Measurements on O6 Se2 Ti1 (P21/c) find a volume of 13.75 Å³/atom (diffraction). We ran SevenNet-l3i5 (machine-learned potential) on O6 Se2 Ti1 (P2<sub>1</sub>/c) and found that its atomic volume is 15.1 A^3/atom.

We ran WC on tantalum sulfide (Ta<sub>3</sub>S<sub>4</sub>) (P6<sub>3</sub>/m) (remark: doubtful) and found that its average DOS within approximately ±0.4 eV of the Fermi level is 0.356 states/eV per atom.

When InGaAl2N4 (Pm) (-0.75% uniaxial strain along [100]) is calculated with PET-OMAD-S+D3(BJ) (machine-learned potential), the E<sub>strained</sub> − E<sub>unstrained</sub> is 0.604 meV per atom and the tension-positive uniaxial stress is -2.187 GPa.

We ran MACE-MPA-0 (machine-learned potential) on TaNbP2 (Imm2) (+1% uniaxial strain along [010]) (remark: without LO-TO splitting) and found that its highest-frequency Γ mode without LO–TO splitting is 306 1/cm.

When InN (P63mc) is measured, the volume is 15.39 Å³/atom (diffraction). We ran SCAN on InN (F-43m) and found that its atomic volume is 15.5 A^3/atom.

When Ge1 O4 Si1 (C2) (-3% biaxial strain in the (001) plane) is calculated with HSE06, the computed energy gap is 6.30 eV.

When Sn2Ge2SeTe3 (Pm) (-1.5% uniaxial strain along [100]) is calculated with rev-vdW-DF2, the atomic volume is 28.8 A^3/atom.

We ran GW (G0W0 from PBEsol) on Ge1 Hf1 O8 Sn1 Zr1 (Pm) (-1% uniaxial strain along [001]) and found that its computed energy gap is 3.84 eV.

Experimentally, SiC (3C, F-43m) has a formation enthalpy of -62.7 kJ/mol (298 K). We ran WC on SiC (P-6m2) and found that its formation energy per atom is 0.99 eV per atom.

When Co3Ir2Si10 (R-3m) is calculated with PBEsol, the computed energy gap is 0.00 eV.

When hafnium nitride chloride (R-3m) (+0.5% biaxial strain in the (0001) plane) is calculated with PBE+D3(BJ), the ε<sub>zz</sub> (z normal to the (0001) plane) is -0.366 %.

We ran revPBE on barium strontium cobalt oxide (BaSr<sub>2</sub>Co<sub>3</sub>O<sub>6</sub>) (C2) and found that its computed energy gap is 0.00 eV.

When potassium scandium titanium oxide (KScTi<sub>2</sub>O<sub>6</sub>) (Pmm2) is calculated with LAK (remark: doubtful), the electron effective mass m* is 1.64 m_0.

We ran AM05 on hcp Ru (P63/mmc) (at 10 GPa) and found that its average DOS within approximately ±0.2 eV of the Fermi level is 0.760 states/eV per atom and its average band velocity magnitude at E<sub>F</sub> is 6.816 10⁵ m/s.

When potassium niobium selenide (KNbSe<sub>3</sub>) (R3m) is calculated with MACE-MPA-0 (machine-learned potential), the minimum optical phonon frequency ω<sub>min</sub> at the Γ point (imaginary modes negative) is 33.52 1/cm.

When LiAgH2 (R-3m) is calculated with PBEsol, the compression modulus is 40 GPa.

When α-hafnium is calculated with WC, the average DOS within approximately ±0.2 eV of the Fermi level is 0.820 states/eV per atom.

Experiment gives BaFeO3 (cubic perovskite, Pm-3m) a = 3.97 Å (powder). Experiment gives BaFeO3 (perovskite type) a density of 6.303 g/cm³ (X-ray cell volume). When barium iron oxide (BaFeO<sub>3</sub>) (Pm-3m) (spins ferromagnetic) is calculated with PBEsol, the cell parameter a is 3.887 Å, the crystallographic density D<sub>x</sub> is 6.821 g cm⁻³ and the avg. NN distance r<sub>NN</sub> is 2.104 Å.

We ran LDA on Al2 As1 In6 P7 (P3m1) (remark: doubtful: it includes the strain energy of another functional's geometry) and found that its formation energy per atom is -0.28 eV per atom.

When Pd3Ag3Sn2 (Pmm2) (-2.4% biaxial strain in the (100) plane) is calculated with r2SCAN (remark: doubtful), the E<sub>strained</sub> − E<sub>unstrained</sub> is 11.09 meV per atom.

When barium calcium tantalum oxide (BaCaTa<sub>2</sub>O<sub>6</sub>) (I-42m) is calculated with r2SCAN (remark: doubtful: it includes the strain energy of another functional's geometry), the formation energy per atom is -3.08 eV per atom.

When C2 Ge2 Nb1 Si3 (P3m1) is calculated with r2SCAN+rVV10 (remark: doubtful: it includes the strain energy of another functional's geometry), the formation energy per atom is 0.21 eV per atom.

When calcium magnesium antimonide (CaMg<sub>2</sub>Sb<sub>2</sub>) (P-3m1) (-1.2% uniaxial strain along [1-100]) is calculated with PBE, the ε<sub>s</sub> is 17.4.

In the lab, unstrained Sb (R-3m) shows a volume of 30.21 Å³/atom (299 K, diffraction). When rhombohedral antimony (-2% uniaxial strain along [11-20]) is calculated with PET-OMAD-S (machine-learned potential), the atomic volume is 29.6 A^3/atom.